formula, symmetry, functional, volume [Å³/atom], measured
AgScS2, R3m, HSE06+D3, 20, -
BaGe7N10, Pc, DFT (r2SCAN), 14, -
alpha-PbO2-type tin dioxide, Pbcn, r2SCANh, 12, SnO2 (P42/mnm): volume = 11.97 Å³/atom (diffraction)
SrPd3Bi2, C2/m, r2SCAN+rVV10, 22, -
PbFCl-type zirconium oxysulfide, -, r2SCAN+rVV10, 14, ZrOS (P213): volume = 15.40 Å³/atom (diffraction)
Li2InAlTe4, I-4, DFT (r2SCAN), 32, -
Zn2ScSbO6, R3, r2SCANh, 11, -
AgCdInS3, Cc, r2SCAN+rVV10, 25, -
SrGa2S4, Fddd, r2SCANh, 24, -
CaLaMgSbO6, Pc, DFT (r2SCAN), 12, -
Lu3CuO6, P-1, hybrid DFT (HSE06), 12, -
CaAl9ZrO15(BO3), P6_3/m, DFT (r2SCAN), 9, CaAl9ZrO15(BO3) (P63): volume = 9.29 Å³/atom (diffraction)